[hybrid DFT (HSE06)] C15 TiCo₂: density of electronic states g(E) within roughly 0.4 eV on either side of the Fermi level = 0.891 states/eV per atom
[HSE06+D3] monoclinic AsP₅ in Cm, no. 8, 2D sheet, number of layers: 1: cleavage energy = 0.29 J m⁻²
[DFT (r2SCAN)] monoclinic InAlPSb in P2₁/m, no. 11: min. internuclear distance = 2.387 Å
[DFT (r2SCAN)] cubic Ba₂AuCu (110) surface in Fm-3m, no. 225, 11.0 Å thick film: workfunction = 2.22 eV
[DFT (LDA)] monoclinic In₄Ga₂P₅As in Cm, no. 8, neutral missing phosphorus atom (V_P) (site 5 of 5), 36-atom supercell, referenced to the pure elements (remark: doubtful: it includes the strain energy of another functional's geometry): formation energy E_f = 2.90 eV
[MACE-MPA-0 (machine-learned potential)] InAlSe2 in I4/mcm: c44 = 11.66 GPa, VRH Poisson's ratio = 0.227, polycrystalline longitudinal sound velocity = 3.216 km/s, transverse wave speed cT in a polycrystalline solid = 1.911 km/s, Debye temperature ΘD from the average sound velocity = 207.6 K
[DFT (r2SCAN)] NiAgCu5 in R3m, (11-20) surface, 6.5 Å film: surface energy σ = 1.56 J m⁻²
[MACE-MPA-0 (machine-learned potential)] orthorhombic Mg₂Cd₂S₃Se in Pmmm, no. 47: formation enthalpy = -0.91 eV per atom
[DFT (r2SCAN)] Ag5ZnSb in P4/mmm, In substituting for Zn, 12.5% In (remark: doubtful): density of electronic states g(E) within roughly 0.4 eV on either side of the Fermi level = 0.335 states/eV per atom
[DFT (PBEsol)] TaMoCN in P-3m1: density of electronic states g(E) within roughly 0.4 eV on either side of the Fermi level = 0.285 states/eV per atom
[DFT (r2SCAN)] rhombohedral PbCdSTe in R3m, no. 160: calculated energy band gap = 0.54 eV
[hybrid DFT (HSE06)] alpha-AgGaO₂ in R-3m, no. 166, lithium substituting for silver (Li_Ag), site fraction 1/7: calculated max. energy gap near EF = 2.347 eV, calculated HOMO-LUMO gap = 2.347 eV [experiment: undoped AgGaO2 (3-layer polytype, R-3m): band gap = 2.5 eV (powder, diffuse reflectance)]
[hybrid DFT (HSE06)] tetragonal ordered Sr₀.₅Ca₁.₅Zn in P4mm, no. 99, gold substituting for zinc (Au_Zn) (next to 4 Ca and 4 Sr), site fraction 1/8: substitution energy E_sub = -1.06 eV
[DFT (LDA)] TiSnSb in Fddd, (100) surface, 8.2 Å film: workfunction = 4.42 eV
[hybrid DFT (HSE06)] chalcopyrite MgSiP2 in I-42d, Sr substituting for Mg, 1 in 10: calculated max. energy gap near EF = 1.979 eV, calculated HOMO-LUMO gap = 1.979 eV [experiment: undoped MgSiP2 (chalcopyrite, I-42d): band gap = 2.03 eV (298 K, pseudodirect, E perpendicular to c, photoconductivity)]
[hybrid DFT (HSE06)] ordered Sb₂S₀.₅Te₂.₅, neutral antimony-on-tellurium antisite defect (Sb_Te) (site 2 of 3) in a sheet, calculated in a cell of 40 atoms: calculated max. energy gap near EF = 0.856 eV, calculated HOMO-LUMO gap = 0.000 eV
[MACE-MPA-0 (machine-learned potential)] beta-Ge₃N₄, gold substituting for germanium (Au_Ge), site fraction 1/18: substitution energy E_sub = 5.84 eV
[DFT (PBEsol)] hexagonal Mg₂Ge₃O₈ in P6₃mc, no. 186: calculated max. energy gap near EF = 2.757 eV, calculated HOMO-LUMO gap = 2.757 eV
[hybrid DFT (HSE06)] hexagonal La₃CoAl₃Si₂ (10-10) surface in P-62m, no. 189, 12.2 Å thick film: density of electronic states g(E) within roughly 0.2 eV on either side of the Fermi level = 0.399 states/eV per atom
[DFT (LDA)] orthorhombic Zr₂Ir₃PtSi₄ in C222, no. 21: density of electronic states g(E) within roughly 0.4 eV on either side of the Fermi level = 0.393 states/eV per atom
[mTASK] LaScSe2 in R-3m: density of electronic states g(E) within roughly 0.2 eV on either side of the Fermi level = 0.500 states/eV per atom, mean Fermi speed = 6.078 10⁵ m/s
[r2SCAN+SOC] orthorhombic BaCa₂Sn (001) surface in Cmcm, no. 63, 9.0 Å thick film: workfunction = 2.41 eV
[DFT (LDA)] tetragonal NiSe (001) surface in P4₂/mnm, no. 136, 10.7 Å thick film: density of electronic states g(E) within roughly 0.2 eV on either side of the Fermi level = 0.819 states/eV per atom
[DFT (r2SCAN)] trigonal In₃AlAs₂Sb₂ in P3m1, no. 156, selenium substituting for antimony (Se_Sb) (site 2 of 2), site fraction 1/8 (remark: doubtful): substitution energy E_sub = -0.41 eV
[DFT (r2SCAN)] rhombohedral Co₂AgAl₂ in R3m, no. 160, neutral missing cobalt atom (V_Co) (next to 6 Al and 6 Co), calculated in a cell of 35 atoms: density of electronic states g(E) within roughly 0.4 eV on either side of the Fermi level = 0.533 states/eV per atom, electron spin polarization in an energy window around EF = -35.84 %, total magnetic moment per cell = 16.66 Bohr magnetons, largest single-site spin moment (m_max) = 1.669 Bohr magnetons
[BEEF-vdW] CoSi in P21/c, Mn substituting for Co, 1 in 16: density of electronic states g(E) within roughly 0.4 eV on either side of the Fermi level = 0.367 states/eV per atom, electron spin polarization in an energy window around EF = -12.04 %, total magnetic moment per cell = 1.167 Bohr magnetons, largest single-site spin moment (m_max) = 0.592 Bohr magnetons
[SCAN+rVV10] rhombohedral Ba₂BiNbO₆ in R3, no. 146, neutral niobium self-interstitial (Nbᵢ), 30-atom supercell, referenced to the pure elements (remark: doubtful: it includes the strain energy of another functional's geometry): formation energy E_f = -0.06 eV
[DFT (r2SCAN)] monoclinic TiMnS₄ in C2/m, no. 12: density of electronic states g(E) within roughly 0.4 eV on either side of the Fermi level = 0.168 states/eV per atom, electron spin polarization in an energy window around EF = 37.02 %, largest single-site spin moment (m_max) = 3.050 Bohr magnetons
[DFT (PBEsol)] orthorhombic Hf₂TaNbGe₂ in Immm, no. 71: Debye temperature ΘD from the average sound velocity = 302.0 K
[EV93] triclinic ZnN₆ in P1, no. 1, germanium substituting for zinc (Ge_Zn), site fraction 1/4: calculated max. energy gap near EF = 3.153 eV, calculated HOMO-LUMO gap = 3.153 eV
[DFT (PBEsol)] Ca4SmB3O10 in Cm: largest single-site spin moment (m_max) = 4.902 Bohr magnetons
[DFT (r2SCAN)] NbAu2 in P6/mmm, (11-20) surface, 11.6 Å film: workfunction = 5.07 eV